| Formula | Space group | System | measured | Method | Remark | Result |
|---|---|---|---|---|---|---|
| zinc selenide | - | rhodium on the zinc site (Rh_Zn), 1 of 16 replaced | - | r2SCAN meta-GGA | - | net spin moment of the cell 3 μB; largest spin moment on one atom 1.738 μB |
| cubic cesium silver bismuth iodide | - | - | - | r2SCAN meta-GGA | - | density 4.986 g/cm³; mean distance to the nearest neighbour 3.263 Å; lattice constant a 12.14 Å; mean distance from I to its 2 nearest neighbours 3.036 Å |
| GaBPAs | R3m, #160 | silicon on the gallium site (Si_Ga), ε_biaxial = -1.2%, strain plane (0001) in the ordered-cell basis, doping level 1/7 | - | WC | doubtful: it includes the strain energy of another functional's geometry | substitution energy 0.49 eV |
| W2S3Te | C2/m, #12 | freestanding sheet, layer count 1 | - | HISS | doubtful | electron affinity 4.25 eV |
| RbKNaSb | F-43m | Bi substituting for Sb, 1 in 8 | - | HSE06 hybrid DFT | doubtful: it includes the strain energy of another functional's geometry | substitution energy 0.16 eV |
| SrMgPdZn | R3m, #160 | neutral magnesium-site vacancy (V_Mg), 32 atoms per supercell, pure elements as reference | - | BEEF-vdW | doubtful: it includes the strain energy of another functional's geometry | defect formation energy 0.88 eV |
| MnPdCo5Ni | Amm2 | - | - | r2SCAN meta-GGA | - | energy of formation 0.02 eV per atom |
| Zr5Ni4Al | P4/m, #83 | - | - | HSEsol | - | density of states within about 0.4 eV of the Fermi level 0.492 states/eV per atom |
| Ag2HgSiSe2Te2 | C2 | neutral Cu interstitial, 32-atom cell, from the pure elements | - | r²SCAN+SOC | doubtful: it includes the strain energy of another functional's geometry | defect formation energy 1.08 eV |
| Sc8Si4CN | Cmmm, #65 | - | - | MACE-MPA-0 (machine-learned potential) | - | volume 18.1 Å³ per atom |
| Sc2Rh4Pt2B | I4/mmm, #139 | carbon on the boron site (C_B), 1 of 4 replaced | - | r2SCAN meta-GGA | - | substitution energy 1.37 eV |
| Ti3ZnCN | P-3m1, #164 | boron on the carbon site (B_C), 1 of 8 replaced | - | HSEsol | - | density of states within about 0.4 eV of the Fermi level 0.304 states/eV per atom |
| Ca3SiO | Imma, #74 | iridium on the calcium site (Ir_Ca) (10-fold site), 1 of 18 replaced | - | HSE06 hybrid DFT | doubtful: the k-mesh, or the interpolation on it, may be too coarse | net spin moment of the cell 0.250 μB; largest spin moment on one atom 0.111 μB |
| HfSnPtSe6 | Cm, #8 | freestanding sheet, layer count 1 | - | DFT-LDA | - | computed band gap 0.75 eV |
| Zr3AlC2 MAX phase | - | oxygen on the carbon site (O_C), 25% O doping | - | DFT (PBEsol) | - | density of states within about 0.4 eV of the Fermi level 0.385 states/eV per atom |
| Ba2SeTe | P4/mmm | - | - | optB86b-vdW | - | computed widest gap near the Fermi level 1.738 eV; computed gap between filled and empty levels 1.738 eV |
| BaSrPtSi | R3m, #160 | (11-20) face, 4.3 Å thick layer | - | HSE06 hybrid DFT | - | computed band gap 0.00 eV |
| CsHSe | P21/m, #11 | (110) face, 10.8 Å thick layer | - | N12-SX | - | computed band gap 3.54 eV |
| Hf3Zr3CN5 | Pmm2 | neutral Hf vacancy (site 2 of 3), 24-atom cell | - | DFT (PBEsol) | - | density of states within about 0.4 eV of the Fermi level 0.251 states/eV per atom |
| CsRbSn2Bi2 | Cm, #8 | - | - | SCAN+rVV10 | doubtful: it includes the strain energy of another functional's geometry | energy of formation -0.34 eV per atom |
| In4AlPSb4 | Imm2 | (100) surface, 8.9 Å film | - | WC | - | ionization potential 4.66 eV |
| MgSc7Rh2Ag6 | I4mm, #107 | - | - | DFT (PBEsol) | - | energy of formation -0.44 eV per atom |
| strontium metatantalate | Pnma, #62 | - | band gap = 4.4 eV (powder, diffuse-reflection absorption spectroscopy) | evGW@r²SCAN | - | computed widest gap near the Fermi level 5.351 eV; computed gap between filled and empty levels 5.351 eV |
| CaPd2Sn | P63/mmc, #194 | germanium on the tin site (Ge_Sn), 1 of 8 replaced | - | SevenNet-l3i5 (machine-learned potential) | - | substitution energy 0.24 eV |